According to MACE-MPA-0 (machine-learned potential), Mn2Rh2SbBi3 [Pm] has a formation energy of -0.13 eV/atom.
According to PBE, Ru3Ni [P-6m2] has an elastic constant C13 of 156.8 GPa, an elastic constant C33 of 498.8 GPa, an elastic constant C44 of 115.5 GPa, a Poisson's ratio (Hill average) of 0.278, a longitudinal speed of sound in a polycrystal of 6.388 km/s and a transverse speed of sound in a polycrystal of 3.542 km/s.
According to r2SCAN, Na2YSe2F [Cmmm] has a computed band gap of 1.67 eV.
According to PBEsol, Li2FeTe2 [P-4m2] (-0.5% biaxial strain in the (001) plane) (remark: not the ground state) has a net magnetic moment of 0.78 μB/atom.
At the MS2 level, CdZn4S5 [P3m1] (remark: doubtful: it includes the strain energy of another functional's geometry) shows a formation energy of -0.73 eV/atom.
At the HSE06@PBE level, B2AsSb [P3m1] shows a computed band gap of 1.19 eV.
At the MACE-MPA-0 (machine-learned potential) level, TiCu [P-6m2] (-0.8% biaxial strain in the (0001) plane) shows an energy relative to the unstrained cell of 1.230 meV/atom and a mean in-plane stress, positive in tension of -1.730 GPa.
According to r2SCAN, In5GaN4As2 [P31m] (remark: without LO-TO splitting) has a highest zone-center phonon frequency of 584 cm-1.
At the PET-OMat-S (machine-learned potential) level, Al2SbAs [P3m1] shows a formation energy of -0.27 eV/atom.
At the PET-MAD-S 1.6 (machine-learned potential) level, GeHf2N4 [Pm] shows a volume of 14.9 Å³/atom.
According to PBE, NiPdRh4S8 [F-43m] (at 1.5 GPa) has a lattice constant a of 9.806 Å, a density of 5.870 g/cm³, a mean distance to the nearest neighbour of 2.292 Å, a shortest distance from Rh to its first shell of neighbours of 2.360 Å, a longest distance from Rh to its first shell of neighbours of 2.387 Å and a change in volume of -1.220 %.
At the PBE level, PbMgSSe [Pmm2] shows a bulk modulus of 37 GPa.
At the HSE06@PBE level, MgZn3O4 [I-42m] (+1.5% biaxial strain in the (001) plane, other dimensions held) shows a computed smallest direct gap of 2.869 eV. Experiment gives MgZn3O4 (alloy, P63mc) a band gap of 3.83 eV (film, optical absorption).
According to PBE, Ga3AlO6 [R3] (-3% biaxial strain in the (0001) plane) has a volume of 9.4 Å³/atom.
According to MACE-MPA-0 (machine-learned potential), Ni [Fm-3m] has a volume of 10.9 Å³/atom. Measurements on it find a volume of 10.94 Å³/atom (diffraction).
According to PBE+D3(BJ), ZrSnS4 [P-3m1] has a volume of 22.1 Å³/atom.
According to PBEsol, CrMoO6 [P4mm] has a lowest optical phonon at the zone centre (negative if imaginary) of -1080 cm⁻¹.
At the PBEsol level, a 2D sheet of ZrSnTe4 (+0.8% biaxial strain in its plane) shows a work function of 5.26 eV.
At the PBE level, Nb2CAl MAX phase [P63/mmc] shows a volume of 14.8 Å³/atom.
According to PBE, Pb2HfTiO6 [Fm-3m] (remark: doubtful) has a mean distance from the Hf site to its 6 nearest neighbours of 2.088 Å.
At the PBEsol level, MnFe2Pt4Co5 [Pmmm] shows a computed band gap of 0.00 eV.
According to PBE, Sn3SiC4 [P-43m] (+1% biaxial strain in the (001) plane) has a hole mass (harmonic mean over directions) of 0.505 m_e.
According to PBE, NaMgSb [P4/nmm] has a density of 3.361 g/cm³, a mean distance to the nearest neighbour of 3.010 Å, a lattice constant a of 4.657 Å, a lattice constant c of 7.703 Å and a mean distance from the Na site to its 9 nearest neighbours of 3.486 Å. Experimentally, it has a = 4.653, c = 7.64 Å (diffraction).
At the PBE+D3(BJ) level, Pd3P2S8 [P-3m1] shows a hole mass (harmonic mean over directions) of 1.227 m_e.